Computed values

DFT (PBEsol) run on In4GeP2S in I-42m finished: computed minimum direct band gap = 0.270 eV
HSE06 hybrid DFT run on NaZnSb in P63/mmc finished: computed minimum direct band gap = 1.548 eV, directionally averaged hole effective mass (harmonic mean) = 0.162 m_e
evGW0@PBEsol run on AlHI in Immm, on the lattice of InHI finished: computed minimum direct band gap = 2.560 eV
DFT (PBEsol) run on Cd5Se3Te2 in R3m, +1.5% uniaxial strain along [0001] (remark: doubtful: the gap is so narrow that the bands may be crossed or inverted) finished: computed minimum direct band gap = 0.030 eV; vs measured: CdSe0.6Te0.4 (hexagonal, P63mc): band gap = 1.55 eV (film, optical absorption)
DFT (PBEsol) run on SrSn4Se5 in Immm, -1% uniaxial strain along [010] (remark: doubtful: the gap is so narrow that the bands may be crossed or inverted) finished: computed minimum direct band gap = 0.119 eV
HSE06+D3 run on α-KrF2, at 6 GPa finished: computed minimum direct band gap = 5.293 eV
HSE06 hybrid DFT run on BaBO3 in P1 finished: computed minimum direct band gap = 5.722 eV
B1WC run on CaC2 in P42/mnm finished: computed minimum direct band gap = 3.550 eV
DD-RSH-CAM run on InAlB2N4 in Pm, on the lattice of GaAlB2N4 finished: computed minimum direct band gap = 4.606 eV
GW (G0W0 from HSE06) run on SrBi2O4 in R-3m, +3% uniaxial strain along [11-20] finished: computed minimum direct band gap = 3.955 eV
r2SCAN meta-GGA run on Rb2PdF6 in P-3m1 finished: computed minimum direct band gap = 2.718 eV
MGGAC run on CsAcTeSe in R3m finished: computed minimum direct band gap = 3.040 eV
DFT-LDA run on MgO finished: computed minimum direct band gap = 5.043 eV; vs measured: band gap = 7.8 eV (magnesia)
HISS+SOC run on Ga5As3Sb2 in Imm2 finished: computed minimum direct band gap = 0.903 eV; vs measured: GaAs0.6Sb0.4 (alloy, F-43m): band gap = 0.95 eV (298 K, E0 transition; flash-evaporated films and bulk samples, optical measurement)
AM05 run on tetragonal WO3 in P4/ncc, +3% uniaxial strain along [110] finished: computed minimum direct band gap = 0.387 eV; vs measured: unstrained WO3 (P21/c): smallest direct gap = 3.5 eV (direct optical gap, photoelectrochemical)
HISS+SOC run on PbSe in P21/m, at 1.5 GPa finished: computed minimum direct band gap = 0.827 eV; vs measured: PbSe (rocksalt, Fm-3m) at ambient pressure: smallest direct gap = 0.29 eV (300 K)